Q: What does PBE give for Zn₂SSe [P3m1, #156] (uniaxially strained by -0.75% along [112̄0]) (remark: without LO-TO splitting)?
A: The top optical phonon is 286 cm-1.

Task: estimate the MACE-MPA-0 (machine-learned potential) result for Zr₅CuPb₃ [P6₃/mcm, #193] (pressurized to 0.5 GPa) (remark: without LO-TO splitting).
Answer: top optical phonon 204 cm-1

Task: estimate the PBE+D4 result for delafossite AgInO2 [R-3m] (remark: without LO-TO splitting).
Answer: top optical phonon 590 cm-1
Experimentally, AgInO2 (R-3m) has a highest zone-centre phonon of 614 cm⁻¹ (3-layer polytype, powder, Raman).

Q: What does PET-OMAD-S+D3(BJ) (machine-learned potential) give for Mg₂Zn₃SeTe₄ [R3m, #160] (remark: without LO-TO splitting)?
A: The top optical phonon is 328 cm-1.

Q: What does PBE give for Ge₃Si [P4̄m2, #115] (uniaxially strained by -1.5% along [100]) (remark: without LO-TO splitting)?
A: The top optical phonon is 389 cm-1.

Task: estimate the SevenNet-l3i5 (machine-learned potential) result for TaNbMo₂ [P2/m, #10] (remark: without LO-TO splitting).
Answer: top optical phonon 222 cm-1

Task: estimate the PBE result for SnGeSi₆ [R3m, #160] (pressurized to 3 GPa) (remark: without LO-TO splitting).
Answer: top optical phonon 484 cm-1

Q: What does rigid-ion Morse (force field) give for zirconium orthogermanate [P4/mmm, #123] (remark: without LO-TO splitting)?
A: The top optical phonon is 958 cm-1.
Experimentally, ZrGeO4 (I41/a) has a highest zone-centre phonon of 802 cm⁻¹ (powder, Raman spectroscopy).

Q: What does GFN1-xTB (tight binding) give for SnSiGe₂ [I4̄2d, #122] (+2% strain along the [001] axis, no transverse cell relaxation) (remark: without LO-TO splitting)?
A: The top optical phonon is 340 cm-1.

Q: What does PET-MAD-S 1.6 (machine-learned potential) give for Mg₂Hg₄S₃Se₃ [P3m1, #156] (remark: without LO-TO splitting)?
A: The top optical phonon is 356 cm-1.

Task: estimate the MACE-MPA-0 (machine-learned potential) result for a sheet of MoTe2 (remark: without LO-TO splitting).
Answer: top optical phonon 269 cm-1

Task: estimate the SevenNet-0 (machine-learned potential) result for InAg₃O₂ [R3̄m, #166] (remark: doubtful: it relaxed to a cell whose proportions differ from the given one's by over 8%; without LO-TO splitting).
Answer: top optical phonon 453 cm-1